Calculated properties

According to SevenNet-0 (machine-learned potential), LaLuO3 [Pnma] (-1.2% biaxial strain in the (100) plane) has an energy relative to the unstrained cell of 3.001 meV/atom and a mean in-plane stress, positive in tension of -2.738 GPa. According to PET-OMAD-S (machine-learned potential), triclinic AgHg2AlSe2S2 [P1, triclinic] has a volume of 24.5 Å³ per atom. According to mBEEF, orthorhombic Ru-Co compound Ru3Co5 [Cmmm, orthorhombic] has a net moment of 1.36 μB per atom. According to MACE-MPA-0 (machine-learned potential), hexagonal Ti-Pd compound Ti3Pd13 [P-6m2, hexagonal] has a lowest optical phonon at the zone centre (negative if imaginary) of 56.66 cm⁻¹. Experimentally, BaVAs2O8 (P21/c) has a volume of 13.99 Å³/atom (diffraction). At the r2SCAN level, monoclinic BaVAs2O8 [C2/m, monoclinic] shows a volume of 14.4 Å³ per atom. According to PBEsol, monoclinic Y2FeCoGe4 (yttrium iron cobalt germanide) [C2, monoclinic] (C2 ordering) has a density of states within about 0.4 eV of the Fermi level of 0.731 states/eV per atom. According to SevenNet-0 (machine-learned potential), Sc5BiSe4 [Immm] (-0.5% biaxial strain in the (001) plane) has a volume of 22.0 Å³ per atom. At the r2SCAN level, V2RhCo [P4/mmm] shows a density of states within about 0.2 eV of the Fermi level of 1.102 states/eV per atom and a mean Fermi velocity of 3.333 10⁵ m/s. At the SevenNet-l3i5 (machine-learned potential) level, rhombohedral Sc2AsSb [R-3m, rhombohedral] shows a lowest optical phonon at the zone centre (negative if imaginary) of 97.11 cm⁻¹. According to LDA, YMnFeGe2 [I-4m2] (+1.5% biaxial strain in the (001) plane) has a density of states within about 0.2 eV of the Fermi level of 0.532 states/eV per atom, a spin polarisation near the Fermi level of -20.42 %, a largest spin moment on one atom of 2.121 μB, a magnetocrystalline anisotropy (positive for an easy axis) of 0.087 meV/atom, a magnetocrystalline anisotropy per volume (positive for an easy axis) of 0.896 MJ/m³ and an orbital moment of the most magnetic element of 0.028 μB. According to PBEsol, tetragonal VS (vanadium sulfide) [I4_1md, tetragonal] (in the NbS lattice) has an elastic constant C13 of 35.31 GPa, an elastic constant C33 of 165.2 GPa, an elastic constant C44 of 63.99 GPa, a Poisson's ratio (Hill average) of 0.178, a longitudinal speed of sound in a polycrystal of 6.134 km/s and a transverse speed of sound in a polycrystal of 3.839 km/s. According to SCAN, hexagonal WSi2 has a computed smallest direct gap of 0.931 eV. According to r2SCAN0, KAlSiO4 [I-4] (-0.5% biaxial strain in the (001) plane) has a computed band gap of 7.48 eV. According to MACE-MPA-0 (machine-learned potential), rhombohedral Mn6Si3Ge [R3m, rhombohedral] (at p = 6 GPa) has a volume of 12.4 Å³ per atom. According to r2SCAN, Cs4Ag2PBi [Amm2] has an onset of strong absorption (10 per μm) of 1.961 eV, a reflectance at 589 nm of 32.95 %, a refractive index at 589 nm of 3.534, an extinction coefficient at 589 nm of 0.726, a refractive index at 193 nm of 1.081 and an extinction coefficient at 193 nm of 1.046. According to HISS, orthorhombic Y2TaN3O [Immm, orthorhombic] (in the La2TaN3O lattice) has a computed smallest direct gap of 2.014 eV. At the r2SCAN level, monoclinic Li2BaGeS3Se [Cm, monoclinic] shows an energy of formation of -1.44 eV per atom. According to LDA, monoclinic MnVB6 (manganese vanadium boride) [Cm, monoclinic] (remark: doubtful: it includes the strain energy of another functional's geometry) has an energy of formation of -0.39 eV per atom. According to r2SCAN+SOC, orthorhombic Ag2ZnAlTe4 (silver zinc aluminum telluride) [Aem2, orthorhombic] has a computed band gap of 0.00 eV. At the rVV10 level, monoclinic C6H6BrN [P2_1/m, monoclinic] (at p = 1.5 GPa) (remark: doubtful) shows a hole mass (harmonic mean over directions) of 3.253 m_e. According to LAK, monoclinic Cd4SnSiO8 [P2/m, monoclinic] (at p = 1.5 GPa) has a computed smallest direct gap of 1.392 eV. At the EAM (force field) level, monoclinic Co-Cu-Al compound Co3Cu2Al [C2/m, monoclinic] (remark: doubtful: it relaxed to a cell whose proportions differ from the given one's by over 8%; without LO-TO splitting) shows a top optical phonon of 322 cm⁻¹. According to r2SCAN, orthorhombic PdPt5Ge3 (palladium platinum germanide) [Amm2, orthorhombic] has a volume of 15.4 Å³ per atom. At the HSE06+D3 level, C4H9NO4S [Pc] shows a lattice constant a of 6.887 Å, a lattice constant b of 4.815 Å, a lattice constant c of 12.14 Å, a density of 1.550 g/cm³, a mean distance to the nearest neighbour of 1.145 Å and a β of the conventional cell of 117.2 °. According to r2SCAN, trigonal CdZn2SeTe2 [P3m1, trigonal] (+1.5% [11-20] uniaxial strain) has a volume of 28.9 Å³ per atom. According to PET-OMAD-S (machine-learned potential), orthorhombic Pt-Rh-Ni-Al compound PtRhNiAl3 [Pmmm, orthorhombic] has an energy relative to the I4/mmm order of 2.583 meV/atom. According to PBEsol, MgSn3C4N8 [R-3m] has an elastic Debye temperature of 347.6 K. At the r2SCAN+rVV10 level, Pd5PbAs [P4/mmm] shows a computed band gap of 0.00 eV. According to PBEsol, orthorhombic Ir-In compound IrIn2 [Fddd, orthorhombic] ((001) plane strained biaxially by -3%) has a density of states within about 0.4 eV of the Fermi level of 0.510 states/eV per atom, an energy relative to the unstrained cell of 27.22 meV/atom and a mean in-plane stress, positive in tension of -7.819 GPa. At the r2SCAN level, hexagonal ZrIrSi (zirconium iridium silicide) [P-62m, hexagonal] shows an energy of formation of -1.03 eV per atom. According to r2SCAN, monoclinic K2NiPbO4 (potassium nickel lead oxide) [P2/m, monoclinic] (ferromagnetic) has a volume of 14.0 Å³ per atom. According to HSE06, orthorhombic RhSbS [Pmn2_1, orthorhombic] has a computed band gap of 0.59 eV.